DFT results

Within optPBE-vdW, a neutral vacancy on the B sublattice in MgB<sub>2</sub>F<sub>8</sub> (space group C2/m) (33-atom cell) is found to have a theoretical largest spacing between adjacent energy levels near the Fermi level of 5.375 eV and a theoretical electronic gap between occupied and empty levels of 1.266 eV.
Within DFT (PBEsol), MgZn6O7 (space group Imm2) is found to have a theoretical largest spacing between adjacent energy levels near the Fermi level of 0.862 eV and a theoretical electronic gap between occupied and empty levels of 0.862 eV.
Within hybrid DFT (HSE06), a neutral Na interstitial in NaY<sub>3</sub>SiS<sub>7</sub> (space group P6<sub>3</sub>) (24-atom cell) is found to have a theoretical largest spacing between adjacent energy levels near the Fermi level of 2.325 eV, a theoretical electronic gap between occupied and empty levels of 0.459 eV, a net μ<sub>spin</sub> per cell of 1 μB and a maximum spin magnetic moment on a single atom of 0.322 μB.
Ga<sub>2</sub>Al<sub>2</sub>As<sub>3</sub>Sb (space group Cm) was studied in hybrid DFT (HSE06), where its theoretical largest spacing between adjacent energy levels near the Fermi level equals 0.813 eV and its theoretical electronic gap between occupied and empty levels equals 0.813 eV.
Within DSH, Mg<sub>3</sub>Nb<sub>2</sub>O<sub>8</sub> (space group C2/m) is found to have a theoretical largest spacing between adjacent energy levels near the Fermi level of 7.661 eV and a theoretical electronic gap between occupied and empty levels of 7.661 eV.
Within B3PW91, In-site Cd in BaInCrF<sub>6</sub> (space group P3m1) (1 in 6) (remark: doubtful) is found to have a theoretical largest spacing between adjacent energy levels near the Fermi level of 2.141 eV.
Within r2SCAN+D3(BJ), MgCdGe2P4 (space group I-4) is found to have a theoretical largest spacing between adjacent energy levels near the Fermi level of 1.753 eV and a theoretical electronic gap between occupied and empty levels of 1.753 eV.
Within SCAN0, GaAl<sub>4</sub>P<sub>2</sub>Sb<sub>3</sub> (space group Cm) is found to have a theoretical largest spacing between adjacent energy levels near the Fermi level of 2.142 eV and a theoretical electronic gap between occupied and empty levels of 2.142 eV.
Se-site I in Cd<sub>5</sub>Se<sub>2</sub>Te<sub>3</sub> (space group Cm) (1 in 6) was studied in optB88-vdW, where its theoretical largest spacing between adjacent energy levels near the Fermi level equals 0.325 eV and its theoretical electronic gap between occupied and empty levels equals 0.000 eV. When undoped CdSe0.4Te0.6 (alloy) is measured, the band gap is 1.32 eV (minimum of gap versus composition).
Cl-site S in SrO<sub>6</sub>Cl<sub>2</sub> (space group Fdd2) (1 in 8) was studied in DD-r2SCANH (remark: doubtful), where its theoretical largest spacing between adjacent energy levels near the Fermi level equals 5.842 eV.
Cr substituting for Cd in Ag2CdSiS4 (space group Pmn21) (1 in 4) was studied in hybrid DFT (HSE06), where its theoretical largest spacing between adjacent energy levels near the Fermi level equals 2.004 eV, its theoretical electronic gap between occupied and empty levels equals 2.004 eV, its net μ<sub>spin</sub> per cell equals 4 μB and its maximum spin magnetic moment on a single atom equals 3.540 μB. Experimentally, undoped Ag2CdSiS4 (Pmn21) has a band gap of 2.56 eV (powder, diffuse reflectance).
Lu substituting for Sn in stannite Cu2CdSnS4 (space group I-42m) (1 in 4) was studied in hybrid DFT (HSE06) (remark: doubtful), where its theoretical largest spacing between adjacent energy levels near the Fermi level equals 1.238 eV. Experiment gives undoped Cu2CdSnS4 (I-42m) a band gap of 1.45 eV.
Ni-site Nb in hexagonal perovskite barium nickelate (1 in 6) was studied in PBE0 (remark: doubtful: the run may have ended in a false, metastable or unconverged electronic or spin state), where its theoretical largest spacing between adjacent energy levels near the Fermi level equals 2.274 eV and its theoretical electronic gap between occupied and empty levels equals 0.000 eV.
Co substituting for Ca in scheelite-type CaMoO4 (space group I41/a) (25% Co) was studied in mTASK, where its theoretical largest spacing between adjacent energy levels near the Fermi level equals 2.969 eV and its theoretical electronic gap between occupied and empty levels equals 2.969 eV. Experiment gives undoped CaMoO4 (I41/a) a band gap of 4.76 eV (single crystal, optical absorption edge).
Within HISS, Se-site Cl in a sheet of vanadium diselenide (1 in 24) is found to have a theoretical largest spacing between adjacent energy levels near the Fermi level of 1.177 eV, a theoretical electronic gap between occupied and empty levels of 1.177 eV, a net μ<sub>spin</sub> per cell of 13 μB and a maximum spin magnetic moment on a single atom of 1.596 μB.
beta-Al2TiO5 (space group Cmcm) was studied in r2SCAN-L, where its theoretical largest spacing between adjacent energy levels near the Fermi level equals 3.149 eV and its theoretical electronic gap between occupied and empty levels equals 3.149 eV.